Relaxed structures from a DFT study of Sr on Al's site in Y3Al5O12 (Ia-3d)

They can include metastable forms and reference structures, such as a clean host or a free molecule. Learned potentials proposed many of the starting structures, and made any amorphous part.

A periodic cell (Al39O96SrY24, charge +1), relaxed in r2SCAN with forces of up to 0.19 eV/Å left:
160
Lattice="0 0 -12.0104 0 12.0104 0 12.0104 0 0" pbc="T T T"
Al 5.942 0.059 -11.992
Y 3.018 1.528 -11.955
Al 3.031 4.508 -12.004
Y 9.038 4.51 -11.996
Al 6.027 6.025 -11.989
Al 3.119 10.513 -11.976
Sr 11.934 11.873 -11.88
Al 9.024 7.48 -11.77
O 10.822 9.613 -11.791
O 0.681 7.753 -11.703
O 5.383 1.838 -11.629
O 6.628 4.255 -11.632
O 4.239 5.654 -11.406
O 7.689 0.424 -11.334
O 10.273 6.373 -11.31
O 2.095 11.647 -11.157
O 9.576 2.62 -10.803
O 8.333 8.708 -10.761
O 3.656 9.322 -10.795
O 2.462 3.423 -10.744
Al 6.006 3.049 -10.494
Y 0.069 3.064 -10.479
Al 11.961 8.716 -10.475
Y 5.965 9.009 -10.482
O 0.397 5.426 -10.204
O 6.387 6.633 -10.208
O 5.582 11.41 -10.224
O 11.646 0.875 -9.856
O 8.629 4.795 -9.602
O 2.624 7.238 -9.61
O 9.439 10.854 -9.632
O 3.414 1.3 -9.518
O 1.107 9.589 -9.49
O 7.209 2.423 -9.362
O 4.82 3.675 -9.35
O 10.738 8.321 -9.327
Al 4.481 0.012 -8.991
Y 7.479 0.034 -8.986
Al 8.998 3.008 -8.995
Al 3.048 3.064 -8.965
Al 1.518 6.015 -8.975
Y 4.512 6.032 -8.977
Al 7.498 6.002 -8.986
Al 2.983 9.021 -9.026
Al 8.988 9.052 -8.996
Y 1.521 0.14 -8.902
Al 10.489 0.063 -8.853
Y 10.511 5.949 -8.946
O 1.286 2.506 -8.57
O 10.788 3.618 -8.627
O 4.781 8.423 -8.618
O 7.213 9.656 -8.626
O 2.667 4.839 -8.353
O 8.62 7.23 -8.398
O 3.334 10.797 -8.409
O 9.3 1.236 -8.317
O 5.629 0.601 -7.781
O 6.376 5.419 -7.765
O 0.372 6.616 -7.779
O 11.641 11.365 -7.716
Y 6.01 3.031 -7.487
Al 12.008 3.022 -7.491
Al 6.001 9.029 -7.499
Y 12.008 9.048 -7.504
O 9.612 9.407 -7.253
O 3.654 2.674 -7.176
O 8.394 3.404 -7.196
O 2.361 8.662 -7.242
O 1.8 0.398 -6.581
O 10.215 5.64 -6.601
O 4.222 6.402 -6.595
O 7.776 11.662 -6.608
O 11.39 1.787 -6.389
O 6.605 7.804 -6.382
O 5.392 10.236 -6.366
O 0.588 4.233 -6.349
Y 8.987 7.5 -6.087
Al 8.996 10.536 -6.057
Al 6 0.02 -5.997
Al 12.007 0.013 -5.982
Al 3.026 1.53 -5.986
Y 8.982 1.527 -5.98
Y 3.016 4.525 -5.99
Al 9.004 4.516 -5.974
Al 0.002 6.016 -6.001
Al 6.003 6.026 -5.989
Al 2.986 7.524 -6.027
Y 3.013 10.526 -6.011
O 11.376 7.806 -5.662
O 6.61 1.803 -5.622
O 5.413 4.251 -5.61
O 0.607 10.239 -5.599
O 4.228 0.385 -5.394
O 7.806 5.669 -5.371
O 1.785 6.39 -5.399
O 10.204 11.631 -5.382
O 8.354 9.371 -4.9
O 2.405 2.654 -4.78
O 9.619 3.383 -4.768
O 3.628 8.641 -4.817
Al 6.005 3.02 -4.494
Y 12.007 2.999 -4.498
Y 5.98 9.015 -4.519
Al 11.994 8.998 -4.529
O 0.363 0.651 -4.242
O 11.633 5.434 -4.221
O 5.654 6.647 -4.197
O 6.38 11.412 -4.214
O 2.699 10.793 -3.652
O 8.646 1.219 -3.594
O 3.404 4.801 -3.601
O 9.376 7.261 -3.529
O 4.795 2.401 -3.363
O 7.223 3.63 -3.374
O 1.257 8.392 -3.446
O 10.748 9.507 -3.37
Al 8.953 9.05 -3.243
Al 1.524 11.987 -3.089
Y 4.519 0.034 -2.994
Al 7.515 0.004 -3.006
Al 3.001 3.001 -2.995
Al 9.014 3.013 -2.984
Y 1.524 5.968 -3.028
Al 4.523 6.022 -2.991
Y 7.522 6.006 -2.999
Al 10.517 6.018 -2.995
Al 3.056 9.015 -3.036
Y 10.508 11.993 -3.039
O 1.218 3.656 -2.665
O 10.809 2.413 -2.595
O 7.288 8.432 -2.599
O 4.814 9.593 -2.644
O 8.612 10.703 -2.464
O 2.611 1.204 -2.418
O 9.385 4.808 -2.394
O 3.374 7.232 -2.398
O 0.376 11.175 -2.05
O 6.421 0.618 -1.766
O 5.67 5.434 -1.773
O 11.66 6.618 -1.791
Y 0.202 8.934 -1.633
Y 5.997 3.041 -1.5
Al 0.029 3.071 -1.497
Al 6.012 8.998 -1.507
O 8.346 2.713 -1.213
O 3.618 3.383 -1.221
O 2.45 9.408 -1.208
O 9.86 0.346 -0.807
O 10.061 8.718 -0.733
O 4.251 11.67 -0.663
O 1.807 5.616 -0.614
O 7.864 6.446 -0.562
O 11.379 4.262 -0.364
O 5.428 7.794 -0.37
O 6.543 10.244 -0.369
O 0.757 1.99 -0.34
Y 8.71 10.61 -0.062
Al 8.881 1.549 -0.012
Al 0.036 5.977 -0.009
Y 3.044 7.491 -0.01

A periodic cell (Al19O48SrY12, charge +1), relaxed in HSE06:
80
Lattice="6.0052 6.0052 -6.0052 6.0052 6.0052 6.0052 6.0052 -6.0052 -6.0052" pbc="T T T"
O 11.683 0.899 -9.832
Al 10.513 0.066 -8.856
O 13.361 2.513 -8.542
O 9.3 1.232 -8.341
Al 12.005 2.99 -7.525
O 8.439 3.417 -7.195
O 7.81 -0.393 -6.637
O 6.734 -4.045 -6.382
O 11.416 1.771 -6.406
O 12.528 4.229 -6.372
Al 9.031 -1.496 -6.061
Y 14.709 4.594 -6.107
Al 6.045 -0.036 -6.034
Y 9.023 1.492 -6.007
Al 9.115 4.509 -5.948
Sr 5.918 5.835 -5.845
O 6.687 1.738 -5.714
O 10.222 -0.375 -5.396
O 13.69 6.417 -5.363
O 8.131 5.691 -5.134
O 8.43 -2.642 -4.872
O 14.35 2.706 -4.786
O 9.664 3.31 -4.788
Y 6.052 -2.955 -4.521
Al 5.95 2.696 -4.489
Y 11.969 2.982 -4.495
O 6.408 -0.6 -4.221
O 12.384 0.647 -4.245
O 11.582 5.419 -4.24
O 8.64 1.22 -3.613
O 15.479 4.853 -3.643
O 7.097 3.587 -3.518
O 13.257 8.396 -3.461
O 9.434 7.325 -3.359
O 4.74 2.287 -3.335
Al 9.011 -2.924 -3.208
Y 4.521 -0.052 -2.97
Al 7.532 -0.002 -3.006
Y 10.521 -0.011 -3.021
Al 8.995 3.006 -3.024
Al 14.997 3.03 -3.019
Al 10.507 5.999 -2.983
Y 13.516 5.977 -3.038
Y 7.56 6.146 -2.881
O 4.808 -2.419 -2.668
O 13.222 3.671 -2.684
O 10.805 2.411 -2.61
O 8.655 -1.27 -2.457
O 2.599 1.191 -2.439
O 9.348 4.785 -2.411
O 6.416 0.593 -1.786
O 11.686 6.581 -1.804
O 5.672 5.371 -1.716
Y 12.218 8.935 -1.65
Y 5.991 3.064 -1.532
Al 12.032 3.063 -1.516
O 8.309 2.711 -1.257
O 3.612 3.399 -1.282
O 9.874 0.34 -0.805
O 4.235 -0.357 -0.685
O 10.086 8.732 -0.737
O 7.873 6.433 -0.55
O 11.379 4.247 -0.376
Y 2.981 1.501 -0.111
Al 8.867 1.54 -0.059
Al 5.933 0.047 -0.002
Y 9.046 4.5 -0.019
Al 6.016 6.008 0.026
Al 9.043 7.482 0.219
O 10.819 9.591 0.196
O 5.342 1.83 0.321
O 6.628 4.239 0.382
O 10.281 6.363 0.668
O 9.606 2.601 1.149
Al 5.988 3.012 1.459
O 8.696 4.773 2.337
O 4.785 3.563 2.631
Al 7.519 5.954 2.919
Al 9.053 2.994 2.952
O 6.382 5.182 3.981

A periodic cell (Al19O48SrY12, charge -1), relaxed in HSE06 with forces of up to 0.12 eV/Å left:
80
Lattice="6.0052 6.0052 -6.0052 6.0052 6.0052 6.0052 6.0052 -6.0052 -6.0052" pbc="T T T"
O 11.652 0.84 -9.897
Al 10.502 0.037 -8.886
O 13.259 2.447 -8.617
O 9.313 1.219 -8.335
Al 12.005 2.994 -7.521
O 8.438 3.412 -7.188
O 7.779 -0.41 -6.614
O 6.848 -3.893 -6.368
O 11.406 1.771 -6.415
O 12.6 4.199 -6.369
Y 14.95 4.487 -6.068
Al 9.002 -1.516 -6.015
Al 6.007 -0.001 -6.007
Y 8.977 1.499 -6.011
Al 9.133 4.493 -5.968
O 6.667 1.732 -5.647
O 10.208 -0.364 -5.419
O 13.745 6.364 -5.346
O 8.121 5.643 -5.165
O 8.455 -2.61 -4.76
O 14.41 2.642 -4.789
O 9.684 3.304 -4.788
Y 6.067 -2.94 -4.491
Al 5.968 2.878 -4.496
Y 12.008 2.971 -4.504
O 12.372 0.659 -4.273
O 6.371 -0.588 -4.202
O 11.603 5.398 -4.235
O 8.649 1.217 -3.61
O 15.425 4.823 -3.575
O 9.403 7.252 -3.559
O 7.188 3.573 -3.414
O 13.231 8.402 -3.365
O 4.788 2.326 -3.306
Y 10.495 -0.062 -3.069
Al 3.005 -3.004 -3.004
Y 4.504 0.004 -2.973
Al 7.523 0.007 -2.996
Al 3.004 3.002 -3.004
Al 9.01 3.002 -3.004
Al 10.496 5.997 -3.012
Y 13.512 6 -3.034
Y 7.527 6.066 -2.939
O 13.232 3.677 -2.701
O 4.79 -2.399 -2.644
O 10.831 2.429 -2.594
O 8.617 -1.248 -2.449
O 2.594 1.181 -2.432
O 9.37 4.786 -2.399
O 6.416 0.604 -1.773
O 11.647 6.59 -1.806
O 5.648 5.344 -1.734
Y 6.012 3.033 -1.503
Al 12.051 3.125 -1.512
Y 11.952 8.94 -1.521
O 8.335 2.698 -1.221
O 3.61 3.362 -1.219
O 9.564 8.614 -1.248
O 9.899 0.36 -0.842
O 4.274 -0.362 -0.662
O 7.812 6.368 -0.589
O 11.351 4.271 -0.362
Sr 0.004 0 -0.001
Al 6.007 -0.001 -0.001
Al 8.887 1.51 -0.04
Y 9.041 4.504 0.003
Al 6.007 6.004 -0.001
Al 9.018 7.52 0.007
Y 3.069 1.516 0.061
O 5.42 1.804 0.361
O 6.613 4.232 0.407
O 11.171 9.894 0.359
O 10.241 6.413 0.606
O 9.582 2.591 1.18
Al 6.015 3.009 1.514
O 8.706 4.784 2.326
O 4.76 3.557 2.608
Al 7.518 5.965 2.878
Al 3.005 3.002 3.001
O 6.368 5.162 3.89

A periodic cell (Al19O48SrY12, net moment 1 μB), relaxed in HSE06 with forces of up to 0.21 eV/Å left:
80
Lattice="6.0052 6.0052 -6.0052 6.0052 6.0052 6.0052 6.0052 -6.0052 -6.0052" pbc="T T T"
O 11.639 0.821 -9.955
Al 8.985 3.005 -8.985
Al 10.496 0.04 -8.915
O 13.232 2.439 -8.628
O 9.314 1.222 -8.344
Al 12.012 2.994 -7.49
O 8.425 3.407 -7.173
O 7.758 -0.396 -6.639
O 11.395 1.77 -6.401
O 12.634 4.19 -6.351
O 7.013 -3.748 -6.269
Al 8.999 -1.498 -6.111
Al 12.006 0.001 -6.027
Y 8.976 1.503 -6.005
Al 9.146 4.474 -5.958
Y 14.985 4.488 -6.002
Al 12.047 5.983 -6.006
O 6.651 1.743 -5.645
O 10.186 -0.383 -5.444
O 13.764 6.366 -5.337
O 8.131 5.646 -5.189
O 8.361 -2.602 -4.849
O 14.41 2.62 -4.766
O 9.701 3.295 -4.765
Al 5.976 2.909 -4.498
Y 12.022 2.958 -4.49
Y 5.916 -2.932 -4.408
O 12.36 0.649 -4.288
O 6.348 -0.587 -4.201
O 11.604 5.403 -4.23
O 8.658 1.218 -3.603
O 15.419 4.816 -3.584
O 9.383 7.251 -3.557
O 7.199 3.582 -3.407
O 13.215 8.416 -3.359
O 4.79 2.329 -3.32
Y 10.475 -0.098 -3.107
Y 4.502 0.017 -2.972
Al 7.513 0.008 -3.01
Al 3.013 2.992 -3.004
Al 9.02 2.996 -2.99
Y 7.507 6.032 -2.969
Al 10.494 5.996 -3.006
Y 13.505 6.021 -3.039
Al 8.986 8.961 -2.93
O 13.257 3.694 -2.691
O 4.768 -2.395 -2.589
O 8.599 -1.28 -2.524
O 10.887 2.415 -2.532
O 2.561 1.162 -2.404
O 9.376 4.779 -2.4
O 6.423 0.599 -1.772
O 5.637 5.349 -1.756
O 11.634 6.595 -1.799
Y 6.027 3.026 -1.509
Al 12.088 3.202 -1.496
Y 11.944 8.944 -1.511
O 8.344 2.694 -1.219
O 3.633 3.332 -1.228
O 9.569 8.626 -1.212
O 9.893 0.34 -0.859
O 4.3 -0.387 -0.654
O 7.802 6.369 -0.609
O 11.342 4.268 -0.33
Sr 12.059 0.076 -0.092
Al 8.897 1.505 -0.046
Y 9.017 4.511 -0.007
Al 11.993 6.018 0.01
Al 9 7.508 0.016
Y 3.199 1.462 0.079
O 5.447 1.788 0.361
O 6.606 4.234 0.397
O 11.227 9.975 0.36
O 10.223 6.405 0.611
O 9.594 2.592 1.184
Al 6.011 3.014 1.507
O 8.714 4.776 2.323
O 4.695 3.526 2.554
Al 7.51 5.947 2.852
O 6.347 5.127 3.844

A periodic cell (Al19O48SrY12, net moment 1 μB), relaxed in HSE06 with forces of up to 0.12 eV/Å left:
80
Lattice="6.0052 6.0052 -6.0052 6.0052 6.0052 6.0052 6.0052 -6.0052 -6.0052" pbc="T T T"
Sr 11.933 -0.051 -11.901
O 11.714 0.922 -9.807
Al 9.013 -2.989 -9.001
Al 10.525 0.068 -8.854
O 13.359 2.418 -8.485
O 9.323 1.233 -8.325
Al 11.999 2.988 -7.483
O 8.451 3.403 -7.201
O 7.791 -0.397 -6.621
O 6.794 -3.945 -6.364
O 11.411 1.761 -6.386
O 12.584 4.209 -6.357
Y 14.867 4.518 -6.078
Al 9.007 -1.51 -6.026
Y 9.009 1.49 -5.985
Al 9.127 4.493 -5.967
O 6.703 1.747 -5.652
O 10.213 -0.383 -5.391
O 13.732 6.382 -5.351
O 8.096 5.633 -5.178
O 8.437 -2.624 -4.787
O 14.388 2.665 -4.759
O 9.682 3.315 -4.785
Y 6.074 -2.896 -4.524
Al 5.926 2.858 -4.524
Y 12 2.981 -4.483
O 6.379 -0.574 -4.217
O 12.385 0.646 -4.247
O 11.615 5.404 -4.225
O 8.658 1.231 -3.605
O 15.471 4.855 -3.6
O 9.405 7.257 -3.583
O 7.146 3.598 -3.452
O 13.277 8.396 -3.413
O 4.774 2.325 -3.313
Al 3.049 -3.013 -3.032
Y 4.524 0.006 -2.967
Al 7.531 0.018 -3.009
Y 10.515 -0.032 -3.033
Al 9.008 3.007 -3.013
Al 10.51 6.02 -3.012
Y 13.529 5.997 -3.033
Y 7.564 6.027 -2.916
O 4.839 -2.417 -2.655
O 13.239 3.686 -2.682
O 10.827 2.429 -2.594
O 8.631 -1.25 -2.489
O 2.61 1.188 -2.421
O 9.39 4.791 -2.4
O 6.424 0.6 -1.776
O 11.652 6.645 -1.806
O 5.656 5.343 -1.717
Y 6.003 3.038 -1.51
Al 12.048 3.111 -1.512
Y 12.167 8.979 -1.548
O 9.301 8.572 -1.27
O 8.327 2.717 -1.235
O 3.606 3.372 -1.229
O 9.874 0.357 -0.843
O 4.267 -0.369 -0.667
O 7.801 6.33 -0.548
O 11.371 4.282 -0.364
Al 8.872 1.525 -0.051
Al 5.988 0.013 0.005
Y 3.03 1.491 0.01
Y 9.05 4.499 0.002
Al 6.008 5.979 0.029
Al 12.024 6.028 -0.017
Al 8.952 7.483 0.101
O 11.049 9.761 0.242
O 5.394 1.801 0.352
O 6.61 4.214 0.414
O 10.248 6.434 0.606
O 9.618 2.589 1.16
Al 6.015 2.985 1.503
O 8.726 4.782 2.339
O 4.806 3.531 2.668
Al 3.054 3.028 2.905
Al 7.534 5.965 2.911
O 6.395 5.197 3.961

A periodic cell (Al19O48SrY12, charge +1), relaxed in DD-RSH-CAM with forces of up to 0.10 eV/Å left:
80
Lattice="6.0052 6.0052 -6.0052 6.0052 6.0052 6.0052 6.0052 -6.0052 -6.0052" pbc="T T T"
O 11.682 0.881 -9.835
Al 10.513 0.07 -8.854
O 13.351 2.528 -8.558
O 9.299 1.233 -8.352
Al 12.005 2.991 -7.527
O 8.445 3.417 -7.186
O 7.81 -0.392 -6.623
O 6.729 -4.027 -6.383
O 11.432 1.775 -6.407
O 12.526 4.221 -6.371
Al 9.03 -1.495 -6.065
Y 14.708 4.593 -6.111
Al 6.046 -0.036 -6.032
Y 9.018 1.495 -6.008
Al 9.119 4.51 -5.944
Sr 5.922 5.853 -5.865
O 6.671 1.735 -5.711
O 10.217 -0.371 -5.414
O 13.69 6.413 -5.374
O 8.133 5.692 -5.147
O 8.448 -2.645 -4.878
O 14.366 2.705 -4.781
O 9.652 3.308 -4.789
Y 6.051 -2.955 -4.519
Al 5.947 2.691 -4.486
Y 11.969 2.98 -4.497
O 6.409 -0.593 -4.216
O 12.381 0.634 -4.249
O 11.581 5.439 -4.238
O 8.646 1.212 -3.598
O 15.472 4.858 -3.618
O 7.097 3.556 -3.511
O 13.251 8.41 -3.457
O 4.74 2.296 -3.333
O 9.431 7.325 -3.336
Al 9.009 -2.925 -3.221
Y 4.522 -0.054 -2.967
Al 7.534 -0.006 -3.005
Y 10.518 -0.018 -3.027
Al 8.998 3.004 -3.021
Al 14.995 3.032 -3.018
Al 10.506 6.002 -2.98
Y 13.513 5.977 -3.04
Y 7.561 6.153 -2.876
O 4.808 -2.431 -2.669
O 13.218 3.662 -2.688
O 10.809 2.428 -2.611
O 8.658 -1.274 -2.472
O 2.596 1.182 -2.451
O 9.345 4.789 -2.426
O 6.418 0.571 -1.789
O 11.686 6.569 -1.804
O 5.674 5.385 -1.716
Y 12.213 8.935 -1.65
Y 5.993 3.069 -1.534
Al 12.033 3.073 -1.518
O 8.32 2.713 -1.254
O 3.598 3.397 -1.282
O 9.861 0.338 -0.798
O 4.238 -0.357 -0.671
O 10.1 8.741 -0.7
O 7.883 6.438 -0.536
O 11.389 4.25 -0.374
Y 2.98 1.502 -0.125
Al 8.861 1.539 -0.061
Al 5.935 0.047 -0.001
Y 9.047 4.501 -0.021
Al 6.014 6.01 0.024
Al 9.053 7.482 0.23
O 10.833 9.591 0.209
O 5.358 1.832 0.315
O 6.61 4.239 0.38
O 10.28 6.358 0.665
O 9.586 2.601 1.146
Al 5.988 3.011 1.456
O 8.696 4.772 2.348
O 4.783 3.546 2.627
Al 7.516 5.949 2.911
Al 9.051 2.993 2.951
O 6.378 5.184 3.966

A periodic cell (Al19O48SrY12, net moment 1 μB), relaxed in DD-RSH-CAM with forces of up to 0.19 eV/Å left:
80
Lattice="6.0052 6.0052 -6.0052 6.0052 6.0052 6.0052 6.0052 -6.0052 -6.0052" pbc="T T T"
Sr 11.972 -0.019 -11.961
O 11.674 0.856 -9.858
Al 10.512 0.055 -8.864
O 13.312 2.481 -8.566
O 9.31 1.225 -8.342
Al 12.006 2.987 -7.514
O 8.439 3.407 -7.188
O 7.795 -0.403 -6.594
O 6.804 -3.927 -6.361
O 11.423 1.77 -6.404
O 12.563 4.204 -6.363
Y 14.804 4.535 -6.112
Al 9.013 -1.513 -6.015
Y 9.004 1.493 -6.012
Al 9.124 4.493 -5.958
O 6.651 1.74 -5.685
O 10.212 -0.367 -5.416
O 13.713 6.388 -5.36
O 8.115 5.651 -5.169
O 8.474 -2.624 -4.772
O 14.406 2.67 -4.788
O 9.666 3.302 -4.786
Y 6.094 -2.923 -4.482
Al 5.972 2.759 -4.467
Y 11.994 2.966 -4.491
O 12.376 0.64 -4.26
O 6.38 -0.571 -4.202
O 11.598 5.415 -4.233
O 8.646 1.216 -3.596
O 15.453 4.837 -3.571
O 7.146 3.554 -3.453
O 9.413 7.268 -3.491
O 13.242 8.414 -3.404
O 4.772 2.309 -3.307
Y 10.503 -0.049 -3.058
Al 3.031 -3.01 -3.03
Y 4.508 -0.02 -2.955
Al 7.524 0.005 -2.995
Al 9.009 3.002 -3.006
Al 15.004 3.005 -3.002
Al 10.506 5.996 -3
Y 13.524 5.983 -3.042
Y 7.544 6.103 -2.907
O 4.805 -2.426 -2.65
O 13.229 3.669 -2.692
O 10.828 2.438 -2.592
O 8.631 -1.251 -2.466
O 2.597 1.18 -2.445
O 9.363 4.787 -2.416
O 6.415 0.582 -1.773
O 11.677 6.577 -1.816
O 5.661 5.367 -1.719
Y 12.088 8.932 -1.609
Y 6.001 3.055 -1.504
Al 12.049 3.116 -1.509
O 8.333 2.708 -1.233
O 3.593 3.369 -1.228
O 9.697 8.669 -1.128
O 9.867 0.349 -0.817
O 4.26 -0.363 -0.646
O 7.842 6.393 -0.561
O 11.378 4.269 -0.359
Al 5.973 0.019 0.005
Y 3.052 1.514 0.029
Al 8.866 1.525 -0.046
Y 9.052 4.507 0.002
Al 6.019 6.005 0.014
Al 12.023 5.993 -0.014
Al 9.042 7.524 0.062
O 5.401 1.818 0.345
O 11.052 9.8 0.333
O 6.609 4.233 0.397
O 10.258 6.406 0.612
O 9.573 2.596 1.165
Al 6.011 3.01 1.485
O 8.71 4.78 2.345
O 4.787 3.547 2.615
Al 7.522 5.96 2.891
Al 3.038 3.022 2.976
O 6.375 5.182 3.924

A periodic cell (Al19O48SrY12, charge -1), relaxed in DD-RSH-CAM with forces of up to 0.12 eV/Å left:
80
Lattice="6.0052 6.0052 -6.0052 6.0052 6.0052 6.0052 6.0052 -6.0052 -6.0052" pbc="T T T"
O 11.654 0.83 -9.889
Al 10.504 0.042 -8.878
O 13.256 2.463 -8.62
O 9.312 1.219 -8.341
Al 12.006 2.995 -7.521
O 8.461 3.412 -7.183
O 7.781 -0.409 -6.598
O 6.838 -3.885 -6.366
O 11.422 1.773 -6.414
O 12.59 4.196 -6.367
Y 14.947 4.484 -6.072
Al 9.003 -1.516 -6.014
Al 6.007 -0.001 -6.007
Y 8.973 1.5 -6.012
Al 9.14 4.496 -5.963
O 6.656 1.728 -5.649
O 10.204 -0.362 -5.429
O 13.742 6.362 -5.358
O 8.128 5.645 -5.175
O 8.471 -2.613 -4.762
O 14.423 2.644 -4.792
O 9.678 3.303 -4.788
Y 6.071 -2.937 -4.489
Al 5.964 2.87 -4.498
Y 12.007 2.966 -4.503
O 12.37 0.648 -4.277
O 6.368 -0.578 -4.198
O 11.604 5.414 -4.232
O 8.652 1.214 -3.597
O 15.426 4.828 -3.553
O 9.399 7.249 -3.544
O 7.184 3.551 -3.415
O 13.228 8.415 -3.362
O 4.788 2.333 -3.306
Y 10.492 -0.066 -3.071
Al 3.005 -3.004 -3.004
Y 4.503 0.004 -2.969
Al 7.522 0.006 -2.998
Al 3.005 3.002 -3.004
Al 9.01 3.002 -3.004
Al 10.496 5.997 -3.011
Y 13.514 5.999 -3.039
Y 7.53 6.07 -2.936
O 13.232 3.67 -2.702
O 4.793 -2.412 -2.646
O 10.836 2.451 -2.593
O 8.62 -1.245 -2.464
O 2.593 1.176 -2.455
O 9.367 4.789 -2.412
O 6.415 0.588 -1.776
O 11.65 6.581 -1.809
O 5.65 5.356 -1.731
Y 6.012 3.037 -1.504
Al 12.056 3.132 -1.51
Y 11.948 8.938 -1.524
O 8.341 2.699 -1.221
O 3.597 3.359 -1.216
O 9.549 8.618 -1.246
O 9.892 0.357 -0.833
O 4.278 -0.359 -0.651
O 7.815 6.365 -0.579
O 11.363 4.275 -0.36
Sr 0.003 0 -0.001
Al 6.007 -0.001 -0.001
Al 8.879 1.507 -0.045
Y 9.046 4.502 0.003
Al 6.007 6.004 -0.001
Al 9.017 7.52 0.006
Y 3.071 1.518 0.065
O 5.43 1.808 0.359
O 6.597 4.229 0.406
O 11.181 9.887 0.357
O 10.238 6.412 0.589
O 9.56 2.591 1.175
Al 6.014 3.008 1.514
O 8.707 4.784 2.333
O 4.763 3.541 2.612
Al 7.516 5.96 2.871
Al 3.005 3.002 3.001
O 6.365 5.172 3.882

A periodic cell (Al19O48SrY12, net moment 1 μB), relaxed in DD-RSH-CAM with forces of up to 0.15 eV/Å left:
80
Lattice="6.0052 6.0052 -6.0052 6.0052 6.0052 6.0052 6.0052 -6.0052 -6.0052" pbc="T T T"
O 11.638 0.815 -9.943
Al 8.985 3.005 -8.983
Al 10.494 0.044 -8.91
O 13.236 2.458 -8.63
O 9.308 1.22 -8.355
Al 12.013 2.998 -7.491
O 8.442 3.406 -7.169
O 7.759 -0.392 -6.645
O 11.414 1.772 -6.404
O 12.624 4.187 -6.346
O 7.01 -3.731 -6.247
Al 9.006 -1.484 -6.156
Al 12.007 0.001 -6.027
Y 8.967 1.506 -6.006
Al 9.15 4.476 -5.956
Y 14.987 4.494 -5.991
Al 12.041 5.982 -6.008
O 6.639 1.737 -5.646
O 10.178 -0.383 -5.462
O 13.755 6.369 -5.354
O 8.142 5.646 -5.192
O 8.384 -2.576 -4.872
O 14.42 2.628 -4.767
O 9.688 3.292 -4.769
Al 5.975 2.902 -4.5
Y 12.015 2.949 -4.484
Y 5.913 -2.934 -4.42
O 12.359 0.629 -4.289
O 6.349 -0.576 -4.201
O 11.599 5.421 -4.229
O 8.665 1.209 -3.588
O 15.417 4.823 -3.572
O 9.373 7.254 -3.533
O 7.196 3.563 -3.409
O 13.212 8.43 -3.354
O 4.794 2.336 -3.323
Y 10.476 -0.109 -3.1
Y 4.502 0.016 -2.969
Al 7.517 -0.001 -3.01
Al 3.015 2.989 -3.009
Al 9.023 2.996 -2.99
Y 7.507 6.034 -2.963
Al 10.487 5.994 -3.007
Y 13.498 6.02 -3.047
Al 8.993 8.954 -2.892
O 13.259 3.681 -2.69
O 4.772 -2.408 -2.593
O 8.609 -1.283 -2.54
O 10.894 2.438 -2.535
O 2.57 1.157 -2.427
O 9.363 4.784 -2.413
O 6.426 0.579 -1.775
O 5.635 5.363 -1.752
O 11.627 6.588 -1.805
Y 6.031 3.029 -1.514
Al 12.104 3.191 -1.485
Y 11.944 8.942 -1.509
O 8.354 2.697 -1.219
O 3.63 3.331 -1.242
O 9.553 8.626 -1.195
O 9.89 0.339 -0.842
O 4.297 -0.382 -0.642
O 7.807 6.368 -0.591
O 11.349 4.272 -0.34
Sr 12.064 0.08 -0.095
Al 8.893 1.505 -0.051
Y 9.025 4.508 -0.005
Al 11.991 6.014 0.006
Al 8.999 7.506 0.03
Y 3.185 1.468 0.077
O 5.447 1.795 0.357
O 6.586 4.229 0.399
O 11.234 9.961 0.359
O 10.222 6.405 0.6
O 9.587 2.591 1.178
Al 6.005 3.01 1.51
O 8.713 4.773 2.333
O 4.694 3.507 2.568
Al 7.512 5.942 2.851
O 6.349 5.136 3.84
